Compound	Symmetry	System	Functional	Remark	Magnetization M [μ_B/atom]	experiment
MnIn₂TeO₈(100) surface	Cmmm	9.9 Å film	HSE	-	0.1	-
RhMgSr₂O₆(100) surface	I4/m	11.0 Å film	HSE	not the ground state	0.3	-
NiMg₂O₃(112̄0) surface	P3̄m1	4.5 Å film	r2SCAN+rVV10	-	0.2	-
Ga₂Co₂Sr(100) surface	I4/mmm	6.2 Å film	HISS	-	0.6	-
NiCo₄	I4/m	-	MS-PBEl	-	1.6	-
NiCoFe	Pnma	-	optPBE-vdW	-	1.5	Fe0.3333Co0.3333Ni0.3333 (alloy, Fm-3m): saturation moment per atom 1.7 μB (5 K, SQUID magnetometry)
Ni₂RhFe(100) surface	I4/mmm	8.9 Å film	HSE	-	1.5	-
Ni₄Co₂Fe	Cm	-	LDA (VWN)	-	1.2	-
CuCo₂Ti₃(110) surface	P4/mmm	8.3 Å film	SOGGA	-	0.1	-
SnFe₃Ge(101̄1) surface	R3̄m	17.0 Å film	GGA-PBEsol	-	1.1	-
CuPrSb₂(100) surface	P4/nmm	4.3 Å film	r²SCAN	-	0.6	-
NbGdO₄(010) surface	P2/c	10.9 Å film	HSE	-	1.2	-
MnPbBr₄	P2/m	atomically thin sheet, 2 layers	r2SCAN+D3(BJ)	-	0.8	-
W2Mo2Co	Cm	(010) surface, 9.4 Å film	GGA-PBEsol	doubtful	0.0	-
Al₃Ni₃Co₂	Amm2	-	r²SCAN	-	0.3	-
MnCs₂Br₆	Fm3̄m	-	GGA-PBEsol	-	0.3	-